{"formula": "PtOS", "sg": "Cmmm, no. 65", "xc": "DFT-PBEsol", "DOS near E_F (about ±0.2 eV) [states/eV per atom]": 0.659}
{"formula": "PtNi3Al4", "sg": "Pm", "xc": "DFT-PBE", "DOS near E_F (about ±0.2 eV) [states/eV per atom]": 0.363}
{"formula": "RuNi3SiGe3", "sg": "Pm, no. 6", "xc": "vdW-DF-cx", "DOS near E_F (about ±0.2 eV) [states/eV per atom]": 0.301}
{"formula": "Zr2CN", "sg": "R-3m, no. 166", "xc": "PET-OMat-S (machine-learned potential)", "E_form [eV per atom]": -1.4}
{"formula": "Cs2Ge2Cl3I3", "sg": "P-4m2, no. 115", "xc": "PET-OMAD-S (machine-learned potential)", "mean atomic volume [A^3/atom]": 34}
{"formula": "SnSi3", "sg": "P-3m1", "xc": "RPBE", "frequency of the lowest Γ-point optical mode (negative values denote imaginary frequencies) [1/cm]": 47.91}
{"formula": "Mo3Co", "sg": "Cmmm, no. 65", "xc": "SevenNet-l3i5 (machine-learned potential)", "G_H [GPa]": 58.13, "polycrystalline Young's modulus (Hill) [GPa]": 162.1, "Poisson's ratio ν_H in the Hill approximation": 0.394, "v_L (polycrystal) [km/s]": 5.826, "v_t (polycrystal) [km/s]": 2.433, "Debye temperature derived from elastic moduli [K]": 334.8}
{"formula": "MnIn2TiO6", "sg": "P-6m2, no. 187", "xc": "MACE-MPA-0 (machine-learned potential)", "mean atomic volume [A^3/atom]": 13}
{"formula": "SnGeBi4Se8", "sg": "C2/m, no. 12", "xc": "rev-vdW-DF2", "mean atomic volume [A^3/atom]": 28}
{"formula": "SiSn", "sg": "P63/mmc, no. 194", "xc": "PET-OMAD-S (machine-learned potential)", "E − E(Cm) [meV per atom]": 69.07}
{"formula": "In2AlSb3", "sg": "P3m1, no. 156", "xc": "DFT-r2SCAN", "mean atomic volume [A^3/atom]": 33}
{"formula": "Pb2CuIn", "sg": "P4/mmm, no. 123", "xc": "DFT-PBEsol", "mean atomic volume [A^3/atom]": 24}
{"formula": "NbW2MoS8", "sg": "Pmm2, no. 25", "case": "+2% biaxial strain in (010), no Poisson relaxation", "xc": "DFT (LDA)", "DOS near E_F (about ±0.4 eV) [states/eV per atom]": 0.224}
{"formula": "GaSc3N4", "sg": "Pm, no. 6", "xc": "DFT-PBE", "calculated E_g^dir [eV]": 1.475}
{"formula": "Bi2Se2Te", "case": "sheet, both in-plane lattice constants changed by -1.6%", "xc": "DFT (LDA)", "mean nearest-neighbor separation [Å]": 2.898, "separation of the outermost nuclei along the surface normal [Å]": 7.345, "shortest bond length from Se to its first coordination sphere [Å]": 2.827, "distance from selenium to the furthest atom in its first coordination sphere [Å]": 2.827}
{"formula": "TiSi3O8", "sg": "C2, no. 5", "case": "pressurized to 9 GPa", "xc": "optB88-vdW", "calculated E_g^dir [eV]": 4.260}
{"formula": "BiSb3SeTe5", "sg": "Cm, no. 8", "case": "biaxially strained by -1% in the (001) plane", "xc": "r²SCAN+rVV10", "calculated E_g^dir [eV]": 0.339}
{"formula": "wurtzite GaN", "sg": "P63mc", "case": "+2.4% biaxial strain in the (11-20) plane", "xc": "DFT-PBEsol", "mean atomic volume [A^3/atom]": 12, "measured": "unstrained GaN (P63mc): volume 11.52 Å³/atom (diffraction)"}
{"formula": "CsAgCrO3", "sg": "C2/c", "xc": "PBE+U", "a [Å]": 6.431, "b lattice parameter [Å]": 13.31, "c lattice constant [Å]": 5.576, "β (conventional cell) [degrees]": 100.4}
{"formula": "Li4AgInPb2", "sg": "R-3m, no. 166", "xc": "PET-OMat-S (machine-learned potential)", "remark": "without LO-TO splitting", "highest-frequency Γ mode without LO–TO splitting [1/cm]": 303}
{"formula": "NbSiC2", "sg": "P63mc", "xc": "DFT-PBE", "remark": "doubtful: it includes the strain energy of another functional's geometry", "E_form [eV per atom]": 0.1}
{"formula": "HfZr2GeO8", "sg": "P-4m2, no. 115", "case": "pressurized to 8 GPa", "xc": "DFT-PBEsol", "volumetric strain [%]": -3.936}
{"formula": "TaWMoN3", "sg": "R3, no. 146", "case": "biaxially strained by +1.5% in the (0001) plane", "xc": "optB88-vdW", "DOS near E_F (about ±0.2 eV) [states/eV per atom]": 0.529, "energy relative to the unstrained structure [meV per atom]": 9.261, "average of the two in-plane principal stresses (tension taken as positive) [GPa]": 9.357}
{"formula": "Zr2TaNbSi4", "sg": "P2/m, no. 10", "case": "biaxially strained by -1% in the (100) plane", "xc": "DFT-r2SCAN", "mean atomic volume [A^3/atom]": 18}
{"formula": "NbW3S8", "sg": "P-6m2, no. 187", "case": "uniaxial [0001] strain of -1%", "xc": "PBE+D3(BJ)", "a [Å]": 3.189, "c lattice constant [Å]": 23.85, "ρ [g/cm^3]": 7.122, "mean nearest-neighbor separation [Å]": 2.420, "shortest bond length from W to its first coordination sphere [Å]": 2.412, "distance from tungsten to the furthest atom in its first coordination sphere [Å]": 2.413}
{"formula": "Zn6S5Te", "sg": "Cm, no. 8", "case": "uniaxially strained by +2% along [100], zero transverse strain", "xc": "DFT-PBE", "hole effective mass m_h* harmonically averaged over directions [m₀]": 0.308, "energy relative to the unstrained structure [meV per atom]": 2.670, "axial stress under uniaxial loading (tensile positive) [GPa]": 2.142}
{"formula": "TaNbGe4", "sg": "F222, no. 22", "xc": "PET-MAD-S 1.6 (machine-learned potential)", "remark": "without LO-TO splitting", "highest-frequency Γ mode without LO–TO splitting [1/cm]": 270}
{"formula": "SnPbHf2O6", "sg": "Amm2, no. 38", "xc": "DFT-r2SCAN", "distance from tin to the furthest atom in its first coordination sphere [Å]": 2.154}
{"formula": "Mg2TeS", "sg": "Cm", "xc": "rev-vdW-DF2", "remark": "doubtful: it includes the strain energy of another functional's geometry", "E_form [eV per atom]": -1.2}
{"formula": "B4N3Sb", "sg": "Imm2", "xc": "PBE+D3(BJ)", "DOS near E_F (about ±0.2 eV) [states/eV per atom]": 0.296}
{"formula": "SnGeSi2O8", "sg": "Pm", "case": "-2% biaxial strain in the (010) plane", "xc": "rigid-ion Morse (force field)", "energy relative to the unstrained structure [meV per atom]": 11.72, "average of the two in-plane principal stresses (tension taken as positive) [GPa]": -10.23}
{"formula": "GeSi3", "sg": "P-4m2, no. 115", "case": "+3% biaxial strain in (100), no Poisson relaxation", "xc": "MACE-MPA-0 (machine-learned potential)", "energy relative to the unstrained structure [meV per atom]": 21.38, "average of the two in-plane principal stresses (tension taken as positive) [GPa]": 5.082}